Computed values

We ran HSE06 on Ra2TeH2 in I4/mmm and found that its V/N is 29.3 A^3/atom. We ran MACE-MPA-0 (machine-learned potential) on Au4Ba3 in Immm, #71 and found that its V/N is 32.8 A^3/atom. We ran PET-OMat-S (machine-learned potential) on CoIrO8Sb2 in P-1, #2 and found that its V/N is 11.8 A^3/atom. When Co2Ta in Cmcm, #63 is calculated with PBEsol, the V/N is 12.2 A^3/atom. In the lab, Co2Ta (Fd-3m) shows a volume of 12.59 Å³/atom (diffraction). We ran r2SCAN on Ru2Ni2Cu3 in R3m and found that its V/N is 11.9 A^3/atom. We ran PBEsol on Ga4InN2P2Sb in Imm2, #44 and found that its V/N is 18.3 A^3/atom. When ordered WS0.75Te1.25 in Cm, #8 is calculated with r2SCAN+rVV10, the V/N is 23.2 A^3/atom. When LaSb2O4Cl in P4/mmm is calculated with PBEsol, the V/N is 16.2 A^3/atom. We ran PBEsol on zircon lutetium orthovanadate and found that its V/N is 12.7 A^3/atom. When it is measured, the volume is 12.80 Å³/atom (298 K, diffraction). We ran r2SCAN on Ba2Sb4Sn2Sr in C2/m, #12 and found that its V/N is 36.2 A^3/atom. When IrO4Ru in I41md, #109 is calculated with BLYP, the V/N is 11.2 A^3/atom. We ran PET-MAD-S 1.6 (machine-learned potential) on ordered Zr0.5Hf0.5Pd in Cmmm, #65 and found that its V/N is 18.5 A^3/atom. We ran r2SCAN on AlMg2Ru in Cmcm, #63 and found that its V/N is 17.5 A^3/atom. When MgRh4Sb2Y in R-3m, #166 is calculated with PBEsol, the V/N is 17.0 A^3/atom. When ordered Cd0.25Mg0.25Hg0.5S0.75Se0.25 in Pm, #6 is calculated with MS2, the V/N is 25.8 A^3/atom. We ran PBEsol on AlGa2In3P4Sb2 in Cm, #8 and found that its V/N is 25.6 A^3/atom.